DFT results

At the r²SCAN level, Co3AgAl3 (space group I4mm) (remark: doubtful: it includes the strain energy of another functional's geometry) shows a formation energy of -0.1 eV per atom.
At the AM05 level, ordered CdSe0.8Te0.2 (space group R3m, rhombohedral) (remark: doubtful: it includes the strain energy of another functional's geometry) shows a formation energy of -0.5 eV per atom.
Experiment gives CdGeAs2 (I-42d) a formation enthalpy of -64.8 kJ/mol. According to GGA-PBEsol, chalcopyrite CdGeAs2 (space group I-42d) has a formation energy of -0.1 eV per atom.
At the GGA-PBEsol level, ordered LaSb0.8As0.2 (space group Immm, orthorhombic) shows a formation energy of -1.3 eV per atom.
According to TM, Re7V2 (space group P-3m1, trigonal) has a formation energy of 0.0 eV per atom.
According to GGA-PBEsol, NiAu7 (space group I4/mmm) has a formation energy of 0.1 eV per atom.
According to MACE-MPA-0 (machine-learned potential), Ga2Ba3Ge2 (space group Immm, orthorhombic) has a formation energy of -0.6 eV per atom.
At the r²SCAN level, CoMoB2 (space group Pnma, orthorhombic) shows a formation energy of -0.3 eV per atom.
At the r2SCAN+D3(BJ) level, Sc2Ga2Se3Te3 (space group P2/m, monoclinic) shows a formation energy of -1.0 eV per atom.
At the r2SCAN+SOC level, Bi4CaSrBa2Li4 (space group C2/m, monoclinic) (remark: doubtful: it includes the strain energy of another functional's geometry) shows a formation energy of -1.0 eV per atom.
According to optPBE-vdW, SnLa2Cl2 (space group R-3m, rhombohedral) has a formation energy of -1.8 eV per atom.
At the HSE level, SnHf3 (space group Pm-3n, cubic) shows a formation energy of -0.2 eV per atom.
According to optB88-vdW, Sn4PdAu2 (space group R-3m, rhombohedral) (remark: doubtful: it includes the strain energy of another functional's geometry) has a formation energy of -0.2 eV per atom.
At the r²SCAN level, Al4GaN2P3 (space group R3m, rhombohedral) shows a formation energy of -0.7 eV per atom.
At the DFT-LDA level, NiZn2O3 (space group P-3m1, trigonal) (remark: doubtful: it includes the strain energy of another functional's geometry) shows a formation energy of -1.4 eV per atom.
At the r²SCAN level, GaFe2Mn (space group P4/mmm, tetragonal) (remark: not the ground state; doubtful: it includes the strain energy of another functional's geometry) shows a formation energy of 0.0 eV per atom.
According to HSE, InCu3AuNi (space group P3m1, trigonal) has a formation energy of 0.0 eV per atom.
According to GGA-PBEsol, Cu2HfK2S4 (space group C2/m, monoclinic) has a formation energy of -1.1 eV per atom.
According to r2SCAN+D3(BJ), ZrTaNbMoS8 (space group Pmm2) has a formation energy of -1.3 eV per atom.
At the r²SCAN level, NbRh (space group P4/mmm) shows a formation energy of -0.5 eV per atom.
According to rev-vdW-DF2, B2PN (space group Amm2, orthorhombic) has a formation energy of -0.3 eV per atom.
According to MACE-MPA-0 (machine-learned potential), Ni6MnZr (space group P4/mmm, tetragonal) has a formation energy of -0.3 eV per atom.
At the GGA-PBEsol level, PtAg4 (space group R-3m, rhombohedral) shows a formation energy of 0.0 eV per atom.
According to GGA-PBEsol, RbAg2AuSe2 (space group C2/m) has a formation energy of -0.4 eV per atom.
According to GGA-PBEsol, Ni2Pd4VTa (space group C222, orthorhombic) has a formation energy of -0.3 eV per atom.
At the GGA-PBEsol level, Zn2Au2Sc3Ge2 (space group Cm, monoclinic) shows a formation energy of -0.7 eV per atom.
At the DFT-LDA level, B2 VRu (space group Pm-3m) shows a formation energy of -0.2 eV per atom.
According to r²SCAN, ordered Si0.5Sn0.5 (space group P63mc, hexagonal) has a formation energy of 0.2 eV per atom.
At the r²SCAN level, CsTl4H5 (space group R-3m, rhombohedral) shows a formation energy of 0.3 eV per atom.
In the lab, As2Se3 (P21/c) shows a formation enthalpy of -85.9 kJ/mol, or -0.178 eV per atom (at 298 K, by fluorine combustion calorimetry). According to HSE06+D3(BJ), As2Se3 (space group P-3m1, trigonal) has a formation energy of -0.1 eV per atom.
According to r²SCAN, Hg2SnMg2Se5 (space group R3m, rhombohedral) has a formation energy of -0.7 eV per atom.
According to HSE06+D3(BJ), GaSbSe2Te (space group P3m1, trigonal) has a formation energy of -0.3 eV per atom.